DFT results

crystal; space group; system; method; remark; volume [Å³ per atom]; observed
Br₂IRb; R-3m; -1.2% uniaxial strain along [0001]; MS1; -; 56.5; -
AlB₅N₆; P3m1; -1.2% biaxial strain in the (10-10) plane; PBEsol; -; 6.5; -
AlAsLaP; Cm; -; PBEsol; -; 25.3; -
As₃GaIn₂; C2/m; at 3 GPa; PBEsol; -; 20.8; -
Cs3NbO4; I-42m; -; r²SCAN; -; 27.6; -
Al₄As₃In₃P₄; R3m; -; PBEsol; -; 23.6; -
FePt₃; Cmcm; -; PBEsol; not the ground state; 14.3; FePt3 (Pm-3m): volume 14.42 Å³/atom (diffraction)
ordered TaCoGe₀.₅Si₀.₅; Pmc2₁; -; vdW-DF2; -; 14.5; -
Cu₄MgP₂; R-3m; -1% uniaxial strain along [11-20]; PBEsol; -; 13.4; -
TaTi₅; P-62m; -; PET-OMAD-S (machine-learned potential); -; 16.9; -
Cl₃Mo; Pm-3m; at 1 GPa; r²SCAN; -; 26.8; Cl3Mo (C2/c) at ambient pressure: volume 22.32 Å³/atom (diffraction)
SZn; I4/m; -; HSE06; -; 23.8; SZn (8-layer polytype, P63mc): volume 19.71 Å³/atom (diffraction)
thiourea phase I (CH₄N₂S); -; at 2 GPa; r²SCAN+D3(BJ); -; 9.3; -
NaCl-type HK; -; -; PBEsol; -; 22.0; volume 23.15 Å³/atom (diffraction)
CuFe₂Nb₃; P4/mmm; -; r²SCAN; -; 14.7; -
MoSiTa; P-62m; -; PBEsol; -; 15.1; -
Sr2AuO2I; R-3m; -; PBEsol; -; 24.2; -
Rb₂S₄Sn₂Sr; C2/m; +2% biaxial strain in the (001) plane; HSE06; -; 31.9; -
AsCCr₄Mg₂; P-3m1; -; r²SCAN; doubtful; 15.5; -
Se; C2/c; +1% biaxial strain in the (001) plane; r²SCAN+D3(BJ); -; 29.8; unstrained Se (P21/c): volume 30.28 Å³/atom (diffraction)
SnAu2H8; P-1; +0.8% uniaxial strain along [100]; r²SCAN+D3(BJ); -; 11.2; -
PbTa₈; I4/mmm; -; MS-B86bl; -; 18.5; -
Ag₄CoCu₃; P3m1; +0.75% biaxial strain in the (10-10) plane; EAM (force field); -; 14.8; -
AlNbO₇Sc₂; C2/m; C2/m order with 100% unlike pairs; SevenNet-l3i5 (machine-learned potential); -; 13.6; -
AuSeTl; Cmcm; -; LDA; -; 26.6; -
AgAlS₂; P3m1; -; PET-OMat-S (machine-learned potential); -; 18.7; volume 18.14 Å³/atom (diffraction)
Au₃BiCo₂In₂; Pmm2; -; PBEsol; -; 18.5; -
BaPb₃; R-3m; -; PET-OMAD-S (machine-learned potential); -; 32.7; -
scheelite-type ScVO4; I41/a; -; PBEsol; -; 10.3; ScVO4 (I41/amd): volume 11.72 Å³/atom (diffraction)
C10H15N3O8; P1; at 2 GPa; rVV10; -; 7.9; C10H15N3O8 (P1) at ambient pressure: volume 8.78 Å³/atom (291 K, diffraction)
ordered Ga₀.₅Al₀.₅P; P-4m2; at 2 GPa; SCAN; -; 19.9; -
CaGeTe2; P4/mmm; -; PET-OMAD-S (machine-learned potential); -; 28.6; -